Computed values

Ag4Bi (Ccce), at 1.5 GPa
functional: r2SCAN
density of states within about 0.2 eV of the Fermi energy: 0.299 states/eV per atom

AlCu3 (Pmm2)
functional: vdW-DF
density of states within about 0.2 eV of the Fermi energy: 0.272 states/eV per atom

Na2Hf3Cl8 (R3m), +1.5% biaxial strain parallel to (11-20)
functional: r2SCAN
remark: doubtful
electron effective mass: 1.24 m0

Sr5Mn2BiO10 (I4/mmm)
functional: r2SCAN
calculated lowest unoccupied minus highest occupied band energy on the Brillouin-zone sampling grid (can exceed the band gap, 0 if smaller than 0.1 eV): 0.00 eV

NaFeSn2O6 (C2/c), +1.6% biaxial strain parallel to (001)
functional: r2SCAN
remark: not the ground state
maximum first-shell Fe–neighbour separation r_max: 2.058 angstrom
εzz (z normal to the (001) plane): -1.827 %

InGaAl2N4 (P-6m2), under an applied pressure of 2 GPa
functional: r²SCAN+D3(BJ)-ATM+SOC
calculated direct band gap: 2.263 eV

RuW2NbO8 (Cmmm), under an applied pressure of 3 GPa
functional: PBE
remark: doubtful
density of states within about 0.4 eV of the Fermi energy: 0.332 states/eV per atom

B4 magnesium monoxide, -3% biaxial strain parallel to (11-20)
functional: PBEsol
cell volume per atom: 11.5 Å³/atom
measured: unstrained MgO (Fm-3m): volume = 9.34 Å³/atom (296 K, diffraction)

Y2CrMnO6 (P-6m2), -1.2% biaxial strain parallel to (10-10)
functional: MACE-MPA-0 (machine-learned potential)
cell volume per atom: 12.8 Å³/atom

GaAl2PAs2 (P3m1), +0.75% strain applied along the [0001] axis
functional: LDA
calculated direct band gap: 1.067 eV

La2LuAl3S9 (Cmmm), under an applied pressure of 6 GPa
functional: r2SCAN
a: 6.431 angstrom
length of lattice vector b: 19.53 angstrom
c: 4.523 angstrom
mass per unit volume: 4.807 g cm⁻³
average distance from each atom to its closest neighbor: 2.406 angstrom
average nearest-neighbor distance at the 2-coordinate S site: 2.288 angstrom

In2Cu (Fm-3m)
functional: PBEsol
minimum optical phonon frequency ω_min at the Γ point (imaginary modes negative): 124.8 cm^-1

Ba4ZrTiSn2O12 (I4/mmm), -1% biaxial strain parallel to (100)
functional: PBEsol
electron effective mass: 0.31 m0

W2GeSi (P-6m2)
functional: r2SCAN
B0: 221 GPa

ScInAl2N4 (P-42m)
functional: PBE
formation energy: -1.04 eV/atom

HfTaC2 (R-3m), -1.5% biaxial strain parallel to (0001)
functional: PBE
εzz (z normal to the (0001) plane): 0.906 %